| formula | symmetry | case | experiment | method | remark | result |
|---|---|---|---|---|---|---|
| AgSe2TaO7 | Cmcm, #63 | - | band gap = 3.55 eV (powder, 295 K, diffuse reflectance) | HSE06+D3 | - | calculated energy band gap 3.84 eV |
| tetragonal MoBaO4 | - | Mn substituting for Mo (MnMo), 1 of 4 replaced | - | r²SCAN | doubtful | substitution energy E_sub 3.62 eV |
| GaIn6PAs6 | Cm, #8 | S substituting for As (SAs) (site 2 of 6), 1 of 18 replaced | - | r²SCAN | - | lattice constant a 7.378 Å; lattice parameter b 4.273 Å; c 24.45 Å; doped-site bond distance d_avg, averaged over the 4 nearest neighbours 2.650 Å; ΔV_atom/V_atom 0.376 % |
| AgCaAsO4 | I-4, #82 | - | - | GGA-PBEsol | - | lattice constant a 5.569 Å; c 7.940 Å; D_calc 3.869 g/cm3; mean distance to the closest neighbouring atom 1.879 Å; closest atom–atom distance 1.715 Å |
| AlFe2Si | Pm-3m, #221 | neutral Al vacancy (VAl) (8-fold site), supercell of 32 atoms | - | PBEsol+DMFT | - | largest persistent d-electron local moment in the paramagnet 0.605 μ_B; largest instantaneous d-electron local moment 1.739 μ_B |
| Bi3Se4 | R-3m, #166 | - | - | r²SCAN+rVV10 | - | average DOS within approximately ±0.2 eV of the Fermi level 0.379 states/eV per atom |
| Pt5W(010) slab | Cmmm, #65 | slab thickness = 17.6 Å | - | r²SCAN | - | mean distance to the closest neighbouring atom 2.702 Å; slab thickness between the outermost nuclei 15.44 Å; closest atom–atom distance 2.675 Å |
| Nb2O5 | P21/m, #11 | - | Nb2O5 (C2/c): volume = 11.91 Å³/atom (diffraction) | HSE06+D3 | - | V/N 12.9 Å³/atom |
| CuPd5Mg4 | P4/mmm, #123 | Ag substituting for Pd (AgPd) (next to 4 Cu, 4 Mg and 6 Pd), 1 of 20 replaced | - | r²SCAN+D3(BJ)-ATM | - | substitution energy E_sub 0.83 eV |
| MgLiH3 | R-3, #148 | - | - | r²SCAN | - | lattice constant a 4.966 Å; c 13.33 Å |
| BiAsSe3 | R3m | - | - | mBEEF | - | calculated energy band gap 0.64 eV |
| La2OSe2 | Cmcm | - | - | GGA-PBEsol | - | m_e* 0.53 m0 |
| Ta3B4 | Immm | Y substituting for Ta (7-fold site), 1 in 15 | - | HSE06 | - | average DOS within approximately ±0.4 eV of the Fermi level 0.207 states/eV per atom |
| TeAs2 | P-3m1, #164 | neutral Te vacancy (VTe) (6-fold site), supercell of 63 atoms | - | r²SCAN+D3(BJ) | - | average outward relaxation of the first-neighbor shell around the defect 0.045 Å; largest displacement magnitude among host-lattice atoms 0.455 Å |
| Ca4Zn3Sn | R-3m | - | - | GGA-PBEsol | - | average DOS within approximately ±0.4 eV of the Fermi level 0.596 states/eV per atom |
| Ca2AlF8 | - | (100) film, about 13 Å thick (on the ordered crystal's own axes), with Mg for the outermost Ca | - | GGA-PBEsol | - | average DOS within approximately ±0.2 eV of the Fermi level 1.134 states/eV per atom |
| Cd4Hg3Se3Te4 | Cm | - | - | sX-LDA | - | calculated HOMO-LUMO energy gap ΔE_HL 0.159 eV |
| InY4S2 | P21/m, #11 | neutral Y vacancy (VY) (4-fold site), supercell of 28 atoms | - | HISS | - | average DOS within approximately ±0.4 eV of the Fermi level 0.440 states/eV per atom |
| PdSrSi3(100) slab | I4mm, #107 | slab thickness = 10.7 Å | - | HSEsol | doubtful | average DOS within approximately ±0.2 eV of the Fermi level 0.296 states/eV per atom |
| CuNi | C2/m, #12 | - | - | r²SCAN | - | average DOS within approximately ±0.2 eV of the Fermi level 0.969 states/eV per atom; average Fermi velocity 2.711 10⁵ m/s; spin polarization around the Fermi energy -63.26 %; largest single-site spin moment (m_max) 0.426 μ_B |
| W2ZrO8 | - | N substituting for O (NO) (1-fold site) in a sheet, 1 of 24 replaced | - | r²SCAN | - | net spin magnetic moment per cell 1 μ_B; largest single-site spin moment (m_max) 0.601 μ_B |
| delafossite AlCuO2 | R-3m, #166 | Cr substituting for Al (CrAl), 1 of 16 replaced | - | BEEF-vdW | - | net spin magnetic moment per cell 3 μ_B; largest single-site spin moment (m_max) 2.802 μ_B |
| InCuAg3(100) slab | Pnma, #62 | slab thickness = 10.5 Å | - | LDA | doubtful: it includes the strain energy of another functional's geometry | surface energy γ 1.33 J m⁻² |
| WFr2Br6(111) slab | Fm-3m, #225 | slab thickness = 12.3 Å | - | r²SCAN | - | calculated energy band gap 0.00 eV |